Simulation summary

Measurements on InAg2MgF7 (Imma) find a = 7.495, b = 10.62, c = 7.832 Å (powder, on the paper's own axes). r2SCAN meta-GGA predicts that InAg2MgF7 weberite has a length of lattice vector a of 7.466 Å, a b of 10.58 Å and a c-axis length of 7.804 Å. HSE06 hybrid DFT predicts that the (100) surface of MnAlSi (P4/nmm) (9.5 Å film) has a total magnetic moment per atom of 0.97 Bohr magnetons per atom. HISS predicts that a (110)-oriented surface of GaFeZr4 (P4/mcc, #124) (thickness t = 13.7 Å) has a work function Φ of 3.09 eV. OFR2 gives a neutral Ir-site vacancy (V_Ir) in CuRhIrSi (F-43m, #216) (32 atoms/cell) a near-Fermi-level density of states (DOS, window half-width ≈ 0.4 eV) of 0.453 states/eV per atom. r2SCAN meta-GGA gives CaMgLa2 (P4/mmm) a mean atomic volume of 35.8 Å^3/atom. r2SCAN+SOC predicts that a neutral Cu-on-Zn antisite defect (Cu_Zn) (next to 4 Ir and 8 Zn) in Zn5CuIr2 (I4/mmm, #139) (32-atom supercell, referenced to the pure elements) has a formation energy of -0.05 eV. HSE06+D3(BJ) predicts that TaW3S4Se4 (Cm) has a heat of formation of -0.89 eV atom⁻¹. DFT (PBEsol) predicts that the (010) surface of Sc2InN3 (C2/c) (14.4 Å film) has a surface energy per unit area of 2.19 J m-2.